We ran vdW-DF-cx on delafossite ScCuO2 (space group R-3m) and found that its elastic constant C33 is 391.6 GPa, its elastic constant C44 is 18.01 GPa, its VRH Poisson's ratio is 0.357, its aggregate compressional wave velocity V_P is 6.696 km s⁻¹, its shear sound speed (polycrystalline) is 3.155 km s⁻¹ and its Debye temperature from elastic constants is 453.0 K. We ran HSE06 on BaMgSbH (space group P4/nmm) and found that its elastic constant C33 is 30.15 GPa, its elastic constant C44 is 29.31 GPa, its VRH Poisson's ratio is 0.216, its aggregate compressional wave velocity V_P is 3.664 km s⁻¹, its shear sound speed (polycrystalline) is 2.205 km s⁻¹ and its Debye temperature from elastic constants is 246.2 K. When Ni3PtLa2 (space group R-3m, rhombohedral) is calculated with r2SCAN, the elastic constant C33 is 175.5 GPa, the elastic constant C44 is 37.94 GPa, the VRH Poisson's ratio is 0.354, the aggregate compressional wave velocity V_P is 4.093 km s⁻¹, the shear sound speed (polycrystalline) is 1.944 km s⁻¹ and the Debye temperature from elastic constants is 251.8 K. In the lab, PtSrSi3 (I4mm) shows a Debye temperature of 343 K (polycrystal, calorimetric, low-temperature heat capacity). When PtSrSi3 (space group I4mm, tetragonal) is calculated with PBEsol, the elastic constant C33 is 191.4 GPa, the elastic constant C44 is 67.17 GPa, the VRH Poisson's ratio is 0.273, the aggregate compressional wave velocity V_P is 5.274 km s⁻¹, the shear sound speed (polycrystalline) is 2.946 km s⁻¹ and the Debye temperature from elastic constants is 370.6 K. We ran PBEsol on AgZrGe2 (space group P4/nmm, tetragonal) and found that its elastic constant C33 is 174.1 GPa, its elastic constant C44 is 74.30 GPa, its VRH Poisson's ratio is 0.263, its aggregate compressional wave velocity V_P is 5.118 km s⁻¹, its shear sound speed (polycrystalline) is 2.901 km s⁻¹ and its Debye temperature from elastic constants is 369.6 K. When Al3CoY3Si2 (space group P-62m, hexagonal) is calculated with rVV10, the elastic constant C33 is 179.7 GPa, the elastic constant C44 is 97.37 GPa, the VRH Poisson's ratio is 0.202, the aggregate compressional wave velocity V_P is 6.480 km s⁻¹, the shear sound speed (polycrystalline) is 3.962 km s⁻¹ and the Debye temperature from elastic constants is 488.3 K. We ran r2SCAN on YCaSeS (space group P4mm, tetragonal) and found that its elastic constant C33 is 177.5 GPa, its elastic constant C44 is 35.05 GPa, its VRH Poisson's ratio is 0.233, its aggregate compressional wave velocity V_P is 5.646 km s⁻¹, its shear sound speed (polycrystalline) is 3.330 km s⁻¹ and its Debye temperature from elastic constants is 385.0 K. When Co3ZrTi2 (space group P4/mmm, tetragonal) is calculated with PBEsol, the elastic constant C33 is 313.6 GPa, the elastic constant C44 is 51.18 GPa, the VRH Poisson's ratio is 0.359, the aggregate compressional wave velocity V_P is 5.899 km s⁻¹, the shear sound speed (polycrystalline) is 2.764 km s⁻¹ and the Debye temperature from elastic constants is 389.1 K. We ran r2SCAN on Al2Cr3HfC2 (space group P3m1, trigonal) and found that its elastic constant C33 is 320.4 GPa, its elastic constant C44 is 143.3 GPa, its VRH Poisson's ratio is 0.209, its aggregate compressional wave velocity V_P is 7.104 km s⁻¹, its shear sound speed (polycrystalline) is 4.307 km s⁻¹ and its Debye temperature from elastic constants is 615.4 K. When Ba5Mg6 (space group P-6m2) is calculated with r2SCAN, the elastic constant C33 is 36.48 GPa, the elastic constant C44 is 6.21 GPa, the VRH Poisson's ratio is 0.279, the aggregate compressional wave velocity V_P is 3.048 km s⁻¹, the shear sound speed (polycrystalline) is 1.688 km s⁻¹ and the Debye temperature from elastic constants is 163.0 K. When LaAu2Li2 (space group I4/mmm) is calculated with PBEsol, the elastic constant C33 is 76.18 GPa, the elastic constant C44 is 21.15 GPa, the VRH Poisson's ratio is 0.337, the aggregate compressional wave velocity V_P is 3.019 km s⁻¹, the shear sound speed (polycrystalline) is 1.498 km s⁻¹ and the Debye temperature from elastic constants is 182.8 K. When Ga2CuTe4 (space group I-42m, tetragonal) (started as Fmm2) is calculated with LDA, the elastic constant C33 is 56.83 GPa, the elastic constant C44 is 23.92 GPa, the VRH Poisson's ratio is 0.322, the aggregate compressional wave velocity V_P is 3.273 km s⁻¹, the shear sound speed (polycrystalline) is 1.677 km s⁻¹ and the Debye temperature from elastic constants is 184.5 K. We ran r2SCAN on Na2CsAsSe4 (space group I-42m, tetragonal) (on the lattice of CsNa2SbSe4) and found that its elastic constant C33 is 20.85 GPa, its elastic constant C44 is 6.85 GPa, its VRH Poisson's ratio is 0.276, its aggregate compressional wave velocity V_P is 2.754 km s⁻¹, its shear sound speed (polycrystalline) is 1.531 km s⁻¹ and its Debye temperature from elastic constants is 156.8 K. When GaMoHf4 (space group P4/mcc, tetragonal) is calculated with PBEsol, the elastic constant C33 is 186.6 GPa, the elastic constant C44 is 59.17 GPa, the VRH Poisson's ratio is 0.345, the aggregate compressional wave velocity V_P is 3.921 km s⁻¹, the shear sound speed (polycrystalline) is 1.906 km s⁻¹ and the Debye temperature from elastic constants is 237.0 K. When NiTa4 (space group I4/m, tetragonal) is calculated with r2SCAN, the elastic constant C33 is 260.8 GPa, the elastic constant C44 is 52.44 GPa, the VRH Poisson's ratio is 0.394, the aggregate compressional wave velocity V_P is 4.130 km s⁻¹, the shear sound speed (polycrystalline) is 1.728 km s⁻¹ and the Debye temperature from elastic constants is 227.8 K. We ran PBEsol on Hf4Si2CP (space group P-3m1, trigonal) and found that its elastic constant C33 is 243.6 GPa, its elastic constant C44 is 131.7 GPa, its VRH Poisson's ratio is 0.302, its aggregate compressional wave velocity V_P is 4.958 km s⁻¹, its shear sound speed (polycrystalline) is 2.641 km s⁻¹ and its Debye temperature from elastic constants is 345.2 K. When In2Ru (space group I4/mcm, tetragonal) (on the lattice of RuSn2) is calculated with r2SCAN, the elastic constant C33 is 167.6 GPa, the elastic constant C44 is 70.79 GPa, the VRH Poisson's ratio is 0.152, the aggregate compressional wave velocity V_P is 4.155 km s⁻¹, the shear sound speed (polycrystalline) is 2.662 km s⁻¹ and the Debye temperature from elastic constants is 323.1 K. We ran r2SCAN on KLaI4 (space group P4/mmm) and found that its elastic constant C33 is 28.21 GPa, its elastic constant C44 is 3.77 GPa, its VRH Poisson's ratio is 0.321, its aggregate compressional wave velocity V_P is 2.649 km s⁻¹, its shear sound speed (polycrystalline) is 1.361 km s⁻¹ and its Debye temperature from elastic constants is 129.0 K. We ran r2SCAN on Ag2YbLiP2 (space group P-3m1, trigonal) and found that its elastic constant C33 is 109.0 GPa, its elastic constant C44 is 28.93 GPa, its VRH Poisson's ratio is 0.316, its aggregate compressional wave velocity V_P is 4.043 km s⁻¹, its shear sound speed (polycrystalline) is 2.096 km s⁻¹ and its Debye temperature from elastic constants is 269.4 K. We ran PBEsol on Rb2NaTa3O9 (space group P-3m1) (on the lattice of K2NaTa3O9) and found that its elastic constant C33 is 352.2 GPa, its elastic constant C44 is 160.0 GPa, its VRH Poisson's ratio is 0.252, its aggregate compressional wave velocity V_P is 7.139 km s⁻¹, its shear sound speed (polycrystalline) is 4.109 km s⁻¹ and its Debye temperature from elastic constants is 584.2 K. When Sc4Li3Zn (space group P4/mmm) is calculated with PBEsol, the elastic constant C33 is 51.06 GPa, the elastic constant C44 is 33.48 GPa, the VRH Poisson's ratio is 0.283, the aggregate compressional wave velocity V_P is 5.146 km s⁻¹, the shear sound speed (polycrystalline) is 2.832 km s⁻¹ and the Debye temperature from elastic constants is 347.1 K. We ran PBEsol on lithium perrhenate (space group I41cd, tetragonal) and found that its elastic constant C33 is 39.36 GPa, its elastic constant C44 is 13.78 GPa, its VRH Poisson's ratio is 0.329, its aggregate compressional wave velocity V_P is 2.866 km s⁻¹, its shear sound speed (polycrystalline) is 1.447 km s⁻¹ and its Debye temperature from elastic constants is 196.3 K. We ran PBEsol on BiAg3Rb2CsSb (space group R3m, rhombohedral) and found that its elastic constant C33 is 33.16 GPa, its elastic constant C44 is 11.80 GPa, its VRH Poisson's ratio is 0.282, its aggregate compressional wave velocity V_P is 2.324 km s⁻¹, its shear sound speed (polycrystalline) is 1.280 km s⁻¹ and its Debye temperature from elastic constants is 131.3 K. We ran PBEsol on SnCaCl6 (space group R-3, rhombohedral) (on the lattice of CaTiCl6) and found that its elastic constant C33 is 52.26 GPa, its elastic constant C44 is 21.01 GPa, its VRH Poisson's ratio is 0.297, its aggregate compressional wave velocity V_P is 3.972 km s⁻¹, its shear sound speed (polycrystalline) is 2.133 km s⁻¹ and its Debye temperature from elastic constants is 243.9 K.